DFT results

Compound	Space group	Functional	Cell volume per atom [A^3/atom]	experimental value
alpha-VIr	Cmmm	MACE-MPA-0 (a learned potential that was trained on PBE), at its own relaxed structure and not DFT's	14	volume = 13.67 Å³/atom (diffraction)
monoclinic WO3	P2_1/c	DFT (PBEsol)	14	volume = 13.24 Å³/atom (diffraction)
1T-FeI2	-	vdW-DF-cx	29	-
ZnWO4	P2/c	optB88-vdW	11	volume = 11.07 Å³/atom (293 K, diffraction)
defect chalcopyrite HgGa2Se4	I-4	revTPSS	26	-
Li2PbGeS4	I-42m	BEEF-vdW	22	-
V5Ge3	I4/mcm	r2SCAN+D4	14	V5Ge3 (P63/mcm): volume = 14.23 Å³/atom (diffraction)
Rb3Nb2AsSe11	Cc	r2SCAN+D3	29	volume = 29.12 Å³/atom (diffraction)
B2 ScAu	-	PET-OMat (a learned potential that was trained on PBE), at its own relaxed structure and not DFT's	20	volume = 19.14 Å³/atom (diffraction)
hexagonal YAlO3	-	rVV10	12	volume = 12.34 Å³/atom (diffraction)
KCl	-	r2SCAN0	31	volume = 30.94 Å³/atom (diffraction)
alpha-V2O5	Pmmn	AM05	14	volume = 12.80 Å³/atom (292 K, diffraction)
SrO2	I4/mmm	DFT (PBE)	14	volume = 13.76 Å³/atom (diffraction)
Co2Si	Pnma	r2SCAN+rVV10	10	volume = 10.89 Å³/atom (diffraction)
Eu3Fe5O12	Ia-3d	revPBE+D3	12	volume = 12.20 Å³/atom (diffraction)
VAu2	Cmcm	r2SCANh	17	volume = 15.93 Å³/atom (diffraction)